crystal	space group	system	lab value	method	remark	result
C6H8N8O8	C2/m	-	-	rVV10	-	theoretical Eg (direct) 1.218 eV
monoclinic Al1 Cd1 In1 S2 Te2	C2	-	-	DFT (r2SCAN)	-	theoretical electronic band gap 1.6 eV
orthorhombic Ge1 O4 Sr2	Fddd	+0.8% uniaxial strain along [100]	-	hybrid DFT (HSE06)	-	theoretical Eg (direct) 5.310 eV
orthorhombic Fe1 Ga1 Ru1	Amm2	-	-	DFT (PBEsol)	-	net magnetization 0.4 μB/atom
trigonal Al1 As6 B1 Ga4	P3m1	-1% biaxial strain in the (11-20) plane	-	DFT (PBEsol)	-	total energy per atom referenced to zero strain 2.165 meV atom⁻¹; average in-plane stress (tensile positive) -1.618 GPa
orthorhombic O2 Ti1	Pnma	-	O2 Ti1 (phase not stated): density = 4.1 g/cm³	DFT (PBEsol)	-	length of lattice vector a 5.889 Å; unit-cell edge length b 3.719 Å; c 9.021 Å; mass density 2.685 g/cm^3; nearest-neighbor distance averaged over all atoms 1.824 Å
orthorhombic Se3 Zr1	Cmcm	-	Se3 Zr1 (P21/m): volume = 23.74 Å³/atom (diffraction)	r2SCAN+D3(BJ)	-	average volume per atom 24 Å³/atom
triclinic C2 Cl16 Si6	P-1	-	-	HSE06+D3	doubtful	orientationally averaged effective hole mass (harmonic average) 5.928 m_0
HfTiSSe2Te	Pm	+6.75% shear strain between [001] and [010]	-	r2SCAN+D3(BJ)	-	theoretical electronic band gap 0.0 eV
monoclinic Al1 B1 P1 Sb1	Pm	-	-	DFT (r2SCAN)	-	reflectance at 589 nm 33.44 %; 589 nm refractive index 3.728; imaginary refractive index (589 nm) 0.229; 193 nm refractive index 1.432; imaginary refractive index (193 nm) 2.849
monoclinic Hg3 Se5 Zn2	Cm	+2% uniaxial strain along [100]	-	hybrid DFT (HSE06)	-	theoretical electronic band gap 0.6 eV
trigonal At2 Ca1	P-3m1	+3% biaxial strain in the (0001) plane	-	r2SCAN+rVV10	-	orientationally averaged effective hole mass (harmonic average) 0.521 m_0; total energy per atom referenced to zero strain 7.105 meV atom⁻¹; average in-plane stress (tensile positive) 0.877 GPa
tetragonal Co1 Rh1 V2	P4/mmm	-	-	optB88-vdW	doubtful: it includes the strain energy of another functional's geometry	formation energy per atom -0.2 eV per atom
CuNbO3	C2/m	+1.5% uniaxial strain along [001], other dimensions held	-	DFT (r2SCAN)	doubtful	electron effective mass 1.80 m_0
orthorhombic Mo1 Nb2 O8	Cmm2	+3% biaxial strain in the (001) plane, other dimensions held	-	DFT (r2SCAN)	-	orientationally averaged effective hole mass (harmonic average) 2.489 m_0; average in-plane stress (tensile positive) 13.64 GPa
trigonal Ag6 Al2 Ir1 Ni3	P3m1	-	-	DFT (r2SCAN)	doubtful: it includes the strain energy of another functional's geometry	formation energy per atom 0.1 eV per atom
trigonal Pb5 S5 Sn1 Te1	P3m1	-	-	DFT (LDA)	-	theoretical electronic band gap 0.0 eV
trigonal Re1 S4 W1	P-3m1	-	-	rev-vdW-DF2	-	theoretical electronic band gap 0.0 eV
triclinic C10H8Cl2F2N2Pt	P-1	at 1.5 GPa	-	r2SCAN+D3(BJ)	doubtful	orientationally averaged effective hole mass (harmonic average) 7.035 m_0
rhombohedral Bi1 Nb1 O6 Sn2	R3	-	-	rev-vdW-DF2	-	theoretical electronic band gap 2.0 eV
Ca2Zn6SiGe	Amm2	-	-	DFT (LDA)	-	formation energy per atom -0.3 eV per atom
monoclinic Ge1 Ir5	C2/m	-	-	DFT (PBEsol)	-	density of states within about 0.2 eV of the Fermi energy 0.847 states/eV per atom
orthorhombic Ni1 V11	Immm	-	-	hybrid DFT (HSE06)	-	formation energy per atom -0.1 eV per atom
orthorhombic Fe1 Pd14 Pt1	Amm2	-	-	PET-OMat-S (machine-learned potential)	-	GH 43.89 GPa; polycrystalline Young's modulus (Hill) 119.9 GPa; VRH Poisson's ratio 0.366; polycrystalline longitudinal elastic wave velocity vl 4.171 km s⁻¹; transverse acoustic velocity vT in polycrystalline form 1.919 km s⁻¹; Debye temperature derived from elastic moduli 260.1 K
orthorhombic Al1 Cu6 Ti5	Immm	-	-	EAM (force field)	doubtful: it relaxed to a cell whose proportions differ from the given one's by over 8%	average volume per atom 15 Å³/atom
tetragonal Co3 Fe2 Ni1 Pt2	I-4m2	-	-	DFT (r2SCAN)	-	net magnetization 1.6 μB/atom
monoclinic Bi2 Pb1 Se2 Te2	P2/m	-	-	r2SCAN+rVV10	-	shortest bond length from Se to its first coordination sphere 2.849 Å; first-shell Se bond distance (max.) 3.264 Å
tetragonal Hf2 Si1	I4/mcm	+1.5% uniaxial strain along [100]	-	SCAN	-	density of states within about 0.2 eV of the Fermi energy 0.390 states/eV per atom
Na4Ga3Ge	Pmm2	-	-	AM05	doubtful: it includes the strain energy of another functional's geometry	formation energy per atom 0.0 eV per atom
tetragonal Cu2 Ga1 S4 V1	I-4	-	-	MACE-MPA-0 (machine-learned potential)	-	GH 20.69 GPa; polycrystalline Young's modulus (Hill) 56.49 GPa; elastic stiffness constant C11 84.32 GPa; elastic stiffness constant C12 62.39 GPa; elastic stiffness constant C13 61.64 GPa; elastic stiffness constant C33 89.05 GPa
monoclinic Ni1 P1 S3	C2/m	+2% uniaxial strain along [100]	-	HSEsol	-	net magnetization 0.0 μB/atom
Ti2RuSi2	P4/mbm	-2.4% uniaxial strain along [100]	-	DFT (PBEsol)	-	density of states within about 0.2 eV of the Fermi energy 0.601 states/eV per atom; total energy per atom referenced to zero strain 6.437 meV atom⁻¹; axial stress under uniaxial loading (tensile positive) -5.854 GPa